{"formula": "TiSSe", "sg": "P2_1/m", "xc": "SOGGA", "computed band gap [eV]": 0.00}
{"formula": "Zn2YCaGe2", "sg": "P-3m1", "case": "with the lattice vectors of CaYCu2Ge2", "xc": "PBEsol", "lowest optical phonon at the zone centre (negative if imaginary) [cm⁻¹]": 62.37}
{"formula": "ordered Si0.5Sn0.5", "sg": "Cm", "case": "P = 3 GPa", "xc": "HSEsol", "remark": "doubtful", "computed smallest direct gap [eV]": 0.459}
{"formula": "ZrCl4", "sg": "I-42m", "case": "at 4 GPa", "xc": "HSE06+D3", "computed smallest direct gap [eV]": 5.437}
{"formula": "Ti3Cu4", "sg": "I4/mmm", "case": "+1% uniaxial strain along [001], other dimensions held", "xc": "EAM (force field)", "remark": "doubtful: it relaxed to a cell whose proportions differ from the given one's by over 8%; without LO-TO splitting", "highest zone-center phonon frequency [cm-1]": 270}
{"formula": "SnPdAu2", "sg": "R3m", "case": "with the lattice vectors of Au2CuSn", "xc": "PBEsol+DMFT", "largest lasting moment of a d shell in the paramagnet [μB]": 0.015, "largest instantaneous moment of a d shell [μB]": 0.650, "mass enhancement of the quasiparticles": 1.009}
{"formula": "CuZn2Ga", "sg": "Pmm2", "xc": "HSE06", "formation energy [eV/atom]": -0.03}
{"formula": "MgCu2SiS4", "sg": "Pmn21", "xc": "WC", "computed smallest direct gap [eV]": 1.686, "experimental value": "band gap 3.2 eV (orthorhombic)"}
{"formula": "As2Se3", "sg": "P-3m1", "case": "biaxially strained by +2.4% in the (0001) plane", "xc": "rVV10", "volume [Å³/atom]": 25.3, "experimental value": "unstrained As2Se3 (P21/c): volume 25.62 Å³/atom (diffraction)"}
{"formula": "ordered RhAsSe0.25S0.75", "sg": "R3", "xc": "PET-OMAD-S+D3(BJ) (machine-learned potential)", "formation energy [eV/atom]": -0.73}
{"formula": "Mo2Co5NiAl4", "sg": "I4/mmm", "xc": "r2SCAN", "longitudinal speed of sound in a polycrystal [km/s]": 7.058, "transverse speed of sound in a polycrystal [km/s]": 3.985, "elastic Debye temperature [K]": 580.1}
{"formula": "ordered Zr0.5Ti0.5Si", "sg": "Pmn2_1", "xc": "r2SCAN", "volume [Å³/atom]": 16.2}
{"formula": "LuLi2GaS4", "sg": "I-4", "xc": "SCAN", "remark": "doubtful: it includes the strain energy of another functional's geometry", "formation energy [eV/atom]": -1.51}
{"formula": "Bi4S3", "sg": "R-3m", "case": "with the lattice vectors of Bi4Se3", "xc": "HSE06+D3(BJ)", "computed band gap [eV]": 0.00}
{"formula": "Cd2Sn2As2BiSb", "sg": "C2", "case": "+2.4% [100] uniaxial strain", "xc": "r2SCAN+SOC", "energy relative to the unstrained cell [meV/atom]": 2.528, "uniaxial stress, positive in tension [GPa]": 1.057}
{"formula": "Mo3ZrSe2Te6", "sg": "P3m1", "xc": "rVV10", "lowest optical phonon at the zone centre (negative if imaginary) [cm⁻¹]": 12.78}
{"formula": "HfZrCoNi", "sg": "Amm2", "xc": "LDA (VWN)", "density of states within about 0.2 eV of the Fermi level [states/eV per atom]": 0.810, "mean Fermi velocity [10⁵ m/s]": 3.004}
{"formula": "Zn2MgS3", "sg": "P6_3mc", "xc": "PBEsol", "formation energy [eV/atom]": -1.01}
{"formula": "Zn2NbTi", "sg": "P4/mmm", "xc": "PBEsol", "bulk modulus [GPa]": 142}
{"formula": "Hg2CdMg3Se6", "sg": "C2/m", "case": "with the lattice vectors of Mg3CdHg2S6", "xc": "DSH", "computed smallest direct gap [eV]": 2.397}
{"formula": "ordered ZrCuSiAs0.5P0.5", "sg": "P4mm", "xc": "AM05", "density of states within about 0.2 eV of the Fermi level [states/eV per atom]": 0.175}
{"formula": "ZnAg2GeTe4", "sg": "I-42m", "xc": "HSE06", "volume [Å³/atom]": 30.9}
{"formula": "Zn3AgIr2", "sg": "Cmmm", "xc": "HISS", "volume [Å³/atom]": 14.0}
{"formula": "ScHgRbF6", "sg": "P312", "xc": "PBEsol", "bulk modulus [GPa]": 26}
{"formula": "SrTiO3", "sg": "R-3c", "xc": "PBEsol", "remark": "doubtful: the cell is unstable against strain in DFT", "elastic constant C11 [GPa]": 255.5, "elastic constant C12 [GPa]": 198.1, "elastic constant C13 [GPa]": 105.4, "elastic constant C33 [GPa]": 317.8, "elastic constant C44 [GPa]": 67.81}
{"formula": "FeLu2KS6", "sg": "R-3", "xc": "r2SCAN", "formation energy [eV/atom]": -1.28}
{"formula": "PdNb2", "sg": "Fmmm", "case": "biaxially strained by -0.5% in the (100) plane", "xc": "HSE06", "density of states within about 0.2 eV of the Fermi level [states/eV per atom]": 0.546, "mean Fermi velocity [10⁵ m/s]": 6.218, "energy relative to the unstrained cell [meV/atom]": 0.353, "mean in-plane stress, positive in tension [GPa]": -0.753}
{"formula": "CdSrSi", "sg": "I-4m2", "case": "with the lattice vectors of SrAgSi", "xc": "r2SCAN", "resistivity from phonons at 300 K (in the basal plane) [μΩ cm]": 45.65, "resistivity from phonons at 300 K (along c) [μΩ cm]": 156.8, "electron-phonon coupling constant λ": 0.397, "electrons' mean free path at 300 K [nm]": 4.758}
{"formula": "Mg3Ba2Ge", "sg": "R-3m", "xc": "SCAN+rVV10", "computed band gap [eV]": 0.00}
{"formula": "1T-GeTe2", "sg": "P-3m1", "xc": "HSE06", "density of states within about 0.2 eV of the Fermi level [states/eV per atom]": 0.558, "mean Fermi velocity [10⁵ m/s]": 10.43}
{"formula": "ordered Ga0.2Al0.8P", "sg": "I-4m2", "case": "with the lattice vectors of GaAl4As5", "xc": "HSE06", "computed band gap [eV]": 2.45}
{"formula": "PdHf2Mg2", "sg": "I4/mmm", "xc": "HISS", "density of states within about 0.2 eV of the Fermi level [states/eV per atom]": 0.851}